Calculations on anti-ThCr2Si2-type BiEr2O2 (space group No. 139) with HSE06 yield a total magnetic moment per atom of 1.19 Bohr magnetons per atom. Experimentally, Ca3NP (Pm-3m) has a volume of 21.16 Å³/atom (diffraction). With r2SCAN, we obtain for Ca3NP (space group No. 194) an average volume per atom of 21.2 Å³/atom. Calculations on Cd3Hg2Zn3S8 (space group P3m1) (-3% biaxial strain in the (0001) plane) with Stillinger-Weber (force field) yield a total energy per atom referenced to zero strain of 18.77 meV/atom and a half-trace of the in-plane stress tensor (compression negative) of -4.316 GPa. As measured, InFeO3 (P63/mmc) at ambient pressure has a volume of 11.67 Å³/atom (296 K, diffraction). With HSE06, we obtain for hexagonal InFeO3 (space group P63/mmc) (at 12 GPa) (remark: not the ground state) an average volume per atom of 11.2 Å³/atom.